First-principles data

GaAl (R-3m) was studied in PBE, where its density of electronic states g(E) within roughly 0.4 eV on either side of the Fermi level equals 0.408 states/eV per atom. Within r²SCAN, Al4Zr2C5 (aluminum zirconium carbide) (R-3m, no. 166) is found to have a density of electronic states g(E) within roughly 0.4 eV on either side of the Fermi level of 0.152 states/eV per atom. Within WC, La2RuFeSi2 (lanthanum ruthenium iron silicide) (P-4m2, no. 115) is found to have a density of electronic states g(E) within roughly 0.4 eV on either side of the Fermi level of 0.791 states/eV per atom. Within PBEsol, Cu3Sn intermetallic (P6_3/mmc, no. 194) is found to have a density of electronic states g(E) within roughly 0.4 eV on either side of the Fermi level of 0.259 states/eV per atom. Within PBEsol, a substitutional Ag impurity at the Au site (Ag_Au) (next to 5 In and 3 Sb) in Au2In3Sb (gold indium antimonide) (R3m, no. 160) (1 of 8 replaced) is found to have a density of electronic states g(E) within roughly 0.4 eV on either side of the Fermi level of 0.370 states/eV per atom. stannite-type copper manganese tin sulfide was studied in r²SCAN, where its density of electronic states g(E) within roughly 0.4 eV on either side of the Fermi level equals 0.079 states/eV per atom, its spin polarization near E_F equals 10.81 % and its maximum spin magnetic moment on a single atom equals 4.228 Bohr magnetons. As measured, Cu2MnSnS4 (I-42m) has an ordered moment of 4.28 μB (for Mn, at 2 K, by neutron diffraction, on a single crystal). A substitutional Hf impurity at the Ti site (Hf_Ti) in ordered Zr0.5Ti0.5C (R-3m, no. 166) (1 of 7 replaced) was studied in PBEsol, where its density of electronic states g(E) within roughly 0.4 eV on either side of the Fermi level equals 0.166 states/eV per atom. Within LDA, neutral antisite C on the N sublattice (C_N) (site 1 of 2) in Ta6CN2 (P312, no. 149) (27 atoms per supercell) is found to have a density of electronic states g(E) within roughly 0.4 eV on either side of the Fermi level of 0.307 states/eV per atom. Cl substituting for S (site 1 of 3) in TaMoS3Se (P3m1) (1 in 12) was studied in r2SCAN+rVV10, where its density of electronic states g(E) within roughly 0.4 eV on either side of the Fermi level equals 0.229 states/eV per atom. Within LDA, a substitutional Pt impurity at the Co site (Pt_Co) in Fe2CoNi intermetallic (Pmmm, no. 47) (25% Pt doping) is found to have a density of electronic states g(E) within roughly 0.4 eV on either side of the Fermi level of 1.079 states/eV per atom, a spin polarization near E_F of -38.40 %, a total spin magnetic moment of the cell of 28.15 Bohr magnetons and a maximum spin magnetic moment on a single atom of 2.626 Bohr magnetons. Within r²SCAN, a neutral Th vacancy (V_Th) (site 2 of 2) in ThGa intermetallic (Pnma, no. 62) (32 atoms per supercell) is found to have a density of electronic states g(E) within roughly 0.4 eV on either side of the Fermi level of 0.833 states/eV per atom. LiCu3 intermetallic (I4/mmm, no. 139) was studied in PBE, where its density of electronic states g(E) within roughly 0.4 eV on either side of the Fermi level equals 0.323 states/eV per atom. Within PBEsol, In substituting for Si in SrAl2Si2 (P-3m1) (1 in 12) is found to have a density of electronic states g(E) within roughly 0.4 eV on either side of the Fermi level of 0.221 states/eV per atom. Ga substituting for Cd in CdCoO2 (R-3m) (14.3% Ga) was studied in PBEsol, where its density of electronic states g(E) within roughly 0.4 eV on either side of the Fermi level equals 0.638 states/eV per atom, its spin polarization near E_F equals -92.21 %, its total spin magnetic moment of the cell equals 20.34 Bohr magnetons and its maximum spin magnetic moment on a single atom equals 2.406 Bohr magnetons. A substitutional Ta impurity at the Ti site (Ta_Ti) in rock-salt titanium nitride (Fm-3m, no. 225) (1 of 16 replaced) was studied in PBE, where its density of electronic states g(E) within roughly 0.4 eV on either side of the Fermi level equals 0.415 states/eV per atom. Within LDA, cobalt (Co) (Fm-3m, no. 225) is found to have a density of electronic states g(E) within roughly 0.4 eV on either side of the Fermi level of 1.140 states/eV per atom, a spin polarization near E_F of -60.46 % and a maximum spin magnetic moment on a single atom of 1.666 Bohr magnetons. In the lab, Co (cubic close-packed (fcc), nanocrystalline, Fm-3m) shows an ordered moment of 1.8 μB (film, 21.6 nm, for Co, 300 K, SQUID magnetometry).